Computed values

Pb₃ZrNb₂O₉ (P4/mmm, no. 123), -2% (001) biaxial strain
functional: r²SCAN
volume: 13 Å3/atom

β-LiPb (Pm3̄m, no. 221)
functional: PBE
volume: 23 Å3/atom
experiment: volume = 21.84 Å³/atom (diffraction)

HgMg₃S₂Se₂ (P3m1, no. 156)
functional: HSE06@PBE
calculated E_gap: 2.1 eV

InLiO (C2/m), at 4 GPa
functional: rev-vdW-DF2
DOS within ~0.4 eV of E_F: 0.139 states/eV per atom

InAlPAs (Pmm2, no. 25)
functional: PET-OMAD-S (machine-learned potential)
remark: without LO-TO splitting
ω_max(Γ): 397 cm⁻¹

Ti₂NiSi₆ (I4/mmm, no. 139)
functional: PET-OMat-S (machine-learned potential)
VRH shear modulus G: 84.32 GPa
Hill-averaged Young's modulus: 207.3 GPa
stiffness matrix element C11: 204.7 GPa
stiffness matrix element C12: 75.33 GPa
stiffness matrix element C13: 89.59 GPa
stiffness matrix element C33: 237.1 GPa

SnGeS2 (R-3m)
functional: PBEsol
wavenumber of the lowest-lying optical phonon at the Brillouin zone centre (negative if imaginary): -57.85 cm⁻¹

Pb₃GeSn₂ (Imm2, no. 44)
functional: r²SCAN
longest Sn bond length in the first coordination shell: 2.931 Å